Simulation summary

| formula | symmetry | system | functional | volume [Å³/atom] | measured |
|---|---|---|---|---|---|
| orthorhombic Zn3SSe2 | No. 36 | - | Stillinger-Weber (force field) | 21.9 | - |
| tetragonal MnFe2Al | No. 139 | -0.75% biaxial strain parallel to (100) | DFT-PBEsol | 10.8 | - |
| tetragonal InGaSe2 | No. 140 | +1.6% axial strain in the [100] direction | DFT-PBE | 27.7 | - |
| Rb2SnI6 | Fm-3m | - | SevenNet-l3i5 (machine-learned potential) | 46.6 | volume 43.36 Å³/atom (diffraction) |
| rhombohedral InAlPSb | No. 160 | -1% axial strain in the [11-20] direction | MACE-MPA-0+D3(BJ) (machine-learned potential) | 26.9 | - |
| monoclinic YSc3AlN5 | No. 8 | - | DFT-PBE | 11.7 | - |
| ZnS | P63mc | started as P63mc | vdW-DF-cx | 19.4 | volume 19.78 Å³/atom (16-layer polytype, diffraction) |
| trigonal Cu2InAlSe4 | No. 164 | +2.25% axial strain in the [11-20] direction | PET-MAD-S 1.6 (machine-learned potential) | 24.3 | - |